Within r²SCAN shifted to the HSE06 gap+SOC, CaBi6O4(PO4)4 (space group P-1) is found to have a static index of refraction (electronic only) of 2.06, an ion-clamped dielectric constant of 4.23, an optical constant n at 589 nm of 2.12, a birefringence Δn at long wavelengths of 0.057, an optical anisotropy Δn (589 nm) of 0.065 and an Abbe number V_d of 25.
Within r²SCAN+rVV10, ordered Y2AsTe0.5Se0.5 (space group P2/m) is found to have an unscreened Drude ħω_p of 4.15 eV, an unscreened plasma energy (minimum over polarisation directions) of 3.56 eV, a position of the lowest plasmon resonance of 1.65 eV, a transparency bandwidth above the plasmon resonance of 0.30 eV, a solar-weighted absorptance of an optically thick sample of 58 % and a daylight transmittance of a 10 nm film of 67 %.
LaAlSi2 (space group P-3m1) was studied in r2SCAN, where its σ_abs/V for a small spherical nanoparticle in water at λ = 400–700 nm equals 12 μm²/μm³ and its σ_abs/V for a small spherical nanoparticle in water at λ = 700–1350 nm equals 6.6 μm²/μm³.
BiO2 (space group R3m) was studied in r2SCAN, where its average volume per atom equals 14 Å³/atom. Measurements on BiO2 (P21/m) find a volume of 23.80 Å³/atom (298 K, diffraction).
KSrMnCl6 (space group C2/c) was studied in r²SCAN+U+rVV10, where its effective density of states at the valence band edge at 300 K equals 9.6e+20 cm⁻³, its splitting between the top valence band and the next same-spin band equals 0.00 eV and its energy separation between the spin-up and spin-down valence-band maxima equals 0.43 eV.
CsNaCeS3 (space group P2_1/m) was studied in r²SCAN+rVV10, where its formation energy equals -1.7 eV atom⁻¹.
Within r²SCAN+rVV10, Ag3SiTe4 (space group Pmn2_1) is found to have a distance between the nearest silicon and tellurium atoms of 2.52 Å and a distance between the nearest silver and tellurium atoms of 2.74 Å.
CaAl2Si2 (space group I4/mmm) was studied in HSE06, where its computed band gap equals 0.0 eV. When CaAl2Si2 (CaAl2Si2 type, P-3m1) is measured, the band gap is 0 eV (a metal, no gap).
Within r2SCAN, Mn4CoGaN2 (space group P-6m2) is found to have a distance between the nearest manganese and nitrogen atoms of 2.01 Å, a distance between the nearest manganese and cobalt atoms of 2.55 Å and a distance between the nearest manganese and gallium atoms of 2.70 Å.
Ba2GeSb2 (space group C2/m) was studied in r²SCAN+rVV10, where its centre of gravity of the occupied Sb 5s states with respect to the Fermi energy equals -8.72 eV, its antimony 5p occupation number per atom equals 4.2 and its centre of gravity of the occupied Sb 5p states with respect to the Fermi energy equals -1.88 eV.
Sc3Hf (space group Imm2) was studied in r2SCAN, where its interband part of Im ε(ω) at a photon energy of 3 eV equals 12 and its interband part of Im ε(ω) at a photon energy of 5 eV equals 5.2.
CaSF (space group I4/mmm) was studied in r2SCAN, where its valence-band separation E_v1 − E_v2 equals 0.00 eV.
Within r²SCAN+rVV10, KCdAs (space group P4/nmm) is found to have a valence-band hole effective mass within the ab plane of 0.34 m0 and a c-axis hole effective mass of 43 m0.
Within r²SCAN+rVV10, KTl2UBr8 (space group P2/m) is found to have a splitting between the top valence band and the next same-spin band of 0.00 eV.
Within r2SCAN, La3Pd2Cu3 (space group Cmcm) is found to have a La 5d projected DOS at the Fermi level (states/eV per La atom) of 1.03, a La 4f projected DOS at the Fermi level (states/eV per La atom) of 0.087, a Pd 4d projected DOS at the Fermi level (states/eV per Pd atom) of 0.11 and a Cu 3d projected DOS at the Fermi level (states/eV per Cu atom) of 0.076.
Within r2SCAN, Sc5PdAg4 (space group P4/mmm) is found to have a hyperbolic bandwidth of 0.00 eV and an interband ε_2 averaged over 800–2500 nm of 14.